Ge1 Ir1 Ti1 (P-6m2) was studied in PET-MAD-S 1.6 (machine-learned potential), where its volume equals 15.2 Å³/atom. Experimentally, CsF (Fm-3m) has a volume of 27.11 Å³/atom (diffraction). Within PBEsol, rock salt CsF is found to have a volume of 26.3 Å³/atom.